## WMo2Se6 (space group P-6m2), -3% biaxial strain in the (0001) plane
r2SCAN+D3(BJ) results
calculated lowest direct bandgap: 1.729 eV

## beta-NaFeO2-type ZnGeN₂, +1.5% uniaxial deformation along [100]
PBEsol results
calculated lowest direct bandgap: 1.761 eV
expt.: unstrained ZnGeN2 (Pna21): band gap 3.4 eV (direct)

## C₆H₆F₈O₆ (space group C2/c)
HSE06+D3(BJ) results
calculated lowest direct bandgap: 6.705 eV

## NaAgCdSeS (space group P3m1), +3% uniaxial deformation along [1-100]
M06 results
calculated lowest direct bandgap: 1.423 eV

## CaV2O6 (space group C2/m), -0.5% uniaxial strain along [010]
revTPSS results
calculated lowest direct bandgap: 2.949 eV

## LiAs₃O₈ (space group C2/m)
HSE03 results
calculated lowest direct bandgap: 2.890 eV

## AgHgPS4 (space group I-4)
PBEsol results
calculated lowest direct bandgap: 1.728 eV
expt.: AgHgPS4 (Pc): band gap 2.63 eV (optical band gap)

## Al₆As₅Sb (space group P3m1)
r²SCAN results
calculated lowest direct bandgap: 1.311 eV

## ordered Hf₀.₅Zr₀.₅Si₂C₃ (space group Cm), (001) plane strained biaxially by +1%
HSE06 results
calculated lowest direct bandgap: 1.203 eV
mh* (harmonic average over directions): 0.890 m₀
strain energy: 2.222 meV atom⁻¹
mean biaxial stress (tension positive): 3.076 GPa

## Si₃As₄ (space group P-43m), ε = -4.5% along [111], all other strain components zero
PBEsol results
remark: doubtful: the gap is so narrow that the bands may be crossed or inverted
calculated lowest direct bandgap: 0.242 eV

## C₄₀H₂₄S₂ (space group P-1), at 1 GPa
MN12-SX results
calculated lowest direct bandgap: 1.119 eV
expt.: C40H24S2 (P-1): optical gap 1.81 eV (film, UV-vis absorption onset)

## CdBe4S3Te2 (space group Imm2), +3.38% shear strain between [001] and [100]
HSE06 results
calculated lowest direct bandgap: 2.100 eV
strain energy: 3.431 meV atom⁻¹
shearing stress (τ): 1.681 GPa

## Ga₃Se₂S (space group P3m1), at 3 GPa
rev-vdW-DF2 results
calculated lowest direct bandgap: 0.922 eV

## 4H-GeC (space group P63mc)
RS-DDH results
calculated lowest direct bandgap: 4.151 eV

## Rb2CsNbO4 (space group I-42m), +1.5% shear strain between [001] and [100]
HSE06 results
calculated lowest direct bandgap: 4.980 eV

## ZnAl₂O₄ spinel, (111) plane strained biaxially by +3.6%
r2SCANh results
calculated lowest direct bandgap: 4.923 eV

## PbTi2SnO6 (space group Fm-3m), at 8 GPa
HSE06 results
calculated lowest direct bandgap: 2.196 eV

## Be2Si2BiAs3 (space group C2)
PBEsol+D3(BJ) results
calculated lowest direct bandgap: 0.589 eV

## C₂₈H₂₀N₂O₂S₂ (space group P2₁/c), at 2 GPa
HSE06+D3(BJ) results
calculated lowest direct bandgap: 1.874 eV

## Na₂Al₂As₃ (space group P2₁/c), (010) plane strained biaxially by +2.4%, remaining dimensions unchanged
HSE06 results
calculated lowest direct bandgap: 1.901 eV
strain energy: 6.472 meV atom⁻¹
mean biaxial stress (tension positive): 1.738 GPa

## Mg5BeNiSe8 (space group Immm)
r²SCAN results
calculated lowest direct bandgap: 0.458 eV

## ordered Ba₀.₅Sr₀.₅Se₀.₇₅Te₀.₂₅ (space group I4/mmm), at 8 GPa
HSE06 results
calculated lowest direct bandgap: 2.182 eV

## Mg2Cd2S2SeTe (space group Amm2)
r²SCAN results
calculated lowest direct bandgap: 1.640 eV

## Ca4PbBi2O2 (space group Pmm2)
TPSSh results
calculated lowest direct bandgap: 1.448 eV

## Ba₂Ga₂O₅ (space group Imma)
HSE06 results
calculated lowest direct bandgap: 2.756 eV
median of the energy distribution of optical transitions: 10.35 eV

## CaCu₂Se₂ (space group P-3m1), in the CaCu₂S₂ lattice
HSE12s results
calculated lowest direct bandgap: 2.584 eV
mh* (harmonic average over directions): 0.319 m₀

## Ti2Cl3Br3 (space group Amm2), +3% biaxial strain in the (010) plane
r2SCAN+D3(BJ) results
calculated lowest direct bandgap: 0.486 eV

## Sr4N2FCl (space group R-3m)
AM05 results
calculated lowest direct bandgap: 1.901 eV

## SrO (space group Pm-3m)
B1WC results
calculated lowest direct bandgap: 4.171 eV
expt.: SrO (NaCl type, Fm-3m): smallest direct gap 5.79 eV (single crystal, 2 K, direct gap at X point)

## C14H9I (space group Pnma)
r2SCAN+D3(BJ) results
calculated lowest direct bandgap: 2.744 eV

## InGaSTe (space group R3m)
HSE12 results
calculated lowest direct bandgap: 1.605 eV

## SrGa₂AsPO₇ (space group R3)
HSE06 results
calculated lowest direct bandgap: 5.025 eV